DFT results

[DFT (PBEsol)] NiO, ultrathin sheet: mean distance to the closest neighbouring atom = 1.887 Å, thickness excluding van der Waals radii = 0.000 Å, unit-cell parameter a = 2.668 Å, mean bond length between the Ni site and its 4 nearest neighbours = 1.887 Å
[DFT (PBEsol)] Sn2GeSiO8 in Cmmm: calculated Eg^dir = 1.397 eV
[MACE-MPA-0 (machine-learned potential)] Al2AsSb in P3m1, on the lattice of Ga2AsSb (remark: without LO-TO splitting): highest-frequency Γ mode without LO–TO splitting = 319 1/cm
[DFT (PBE)] AlGa2P2As in P3m1, on the lattice of In2AlP2As: elastic stiffness coefficient c44 = 34.12 GPa
[PET-MAD-S 1.6+D3(BJ) (machine-learned potential)] zinc blende HgSe: Voigt–Reuss–Hill shear modulus = 11.68 GPa, VRH-averaged elastic modulus E = 32.41 GPa, elastic stiffness coefficient c11 = 55.74 GPa, elastic stiffness coefficient c12 = 44.50 GPa, elastic stiffness coefficient c44 = 18.96 GPa, Poisson's ratio from the Hill-averaged bulk and shear moduli = 0.388 [measured: shear modulus = 14.8 GPa (isotropic average of measured elastic constants), C11 = 69 GPa (0 K, 10 MHz ultrasonic pulse-echo), C12 = 43.1 GPa (single crystal, 298 K), C44 = 22.7 GPa (ultrasonic wave velocities), Poisson's ratio = 0.361 (isotropic average of measured elastic constants)]
[DFT (PBE)] Pt8Ge3Si5 in Pm, +1% biaxial strain in the (001) plane: cell volume per atom = 16.1 Å^3/atom
[DFT (PBE)] Ti6ZrN7 in R-3m, at 10 GPa: unit-cell parameter a = 3.007 Å, c lattice constant = 51.60 Å, density = 5.876 g/cm³, mean distance to the closest neighbouring atom = 2.115 Å, smallest first-neighbour distance of nitrogen = 2.097 Å, longest N bond length in the first coordination shell = 2.235 Å
[r2SCAN meta-GGA] Ni3Sn2Bi2 in C2/m, +1.5% biaxial strain in the (001) plane: calculated band-gap energy = 0.00 eV